{"formula": "V3Hf2Ta3C8", "sg": "Pm", "case": "+3% biaxial strain in the (100) plane", "xc": "PET-OMAD-S (machine-learned potential)", "V/N [Å^3/atom]": 11.0}
{"formula": "AlInO3", "sg": "#161", "case": "+1% biaxial strain in the (10-10) plane", "xc": "PBE", "V/N [Å^3/atom]": 10.7}
{"formula": "IrPt5Ge2Si", "sg": "#6", "xc": "PBE", "V/N [Å^3/atom]": 15.6}
{"formula": "AlGa2N3", "sg": "#8", "case": "+1.5% biaxial strain in the (001) plane", "xc": "PBEsol", "V/N [Å^3/atom]": 11.3}
{"formula": "AlIn2NAs2", "sg": "#44", "xc": "PBEsol", "V/N [Å^3/atom]": 21.0}
{"formula": "Co2ZnMgF10", "sg": "#5", "xc": "PBEsol", "V/N [Å^3/atom]": 12.1}
{"formula": "A15 AuZr3", "sg": "#223", "xc": "SevenNet-0 (machine-learned potential)", "V/N [Å^3/atom]": 21.2, "experiment": "volume = 20.64 Å³/atom (diffraction)"}
{"formula": "PbCd5S5Se", "sg": "#156", "case": "at 0.5 GPa", "xc": "r²SCAN", "V/N [Å^3/atom]": 27.2}
{"formula": "InSbS4", "sg": "#65", "xc": "MACE-MPA-0 (machine-learned potential)", "V/N [Å^3/atom]": 24.2}
{"formula": "Cu2SiO3", "sg": "#36", "xc": "PBEsol", "V/N [Å^3/atom]": 11.7}
{"formula": "MnBi", "sg": "P63/mmc", "xc": "PBEsol", "V/N [Å^3/atom]": 21.8, "experiment": "volume = 24.50 Å³/atom (diffraction)"}
{"formula": "VErB4", "sg": "#55", "xc": "PBE", "V/N [Å^3/atom]": 9.9, "experiment": "volume = 9.90 Å³/atom (293 K, diffraction)"}
{"formula": "B3 zinc monoxide", "case": "-2% biaxial strain in the (111) plane", "xc": "RPBE", "V/N [Å^3/atom]": 12.5, "experiment": "unstrained ZnO (P63mc): volume = 11.90 Å³/atom (293 K, diffraction)"}
{"formula": "FeZnTe2", "sg": "#47", "xc": "PBEsol", "V/N [Å^3/atom]": 21.2}
{"formula": "ZnCdSSe", "sg": "#160", "xc": "Stillinger-Weber (force field)", "V/N [Å^3/atom]": 23.8}
{"formula": "V2Be2GeO7", "sg": "#113", "xc": "PBE+U", "V/N [Å^3/atom]": 10.7}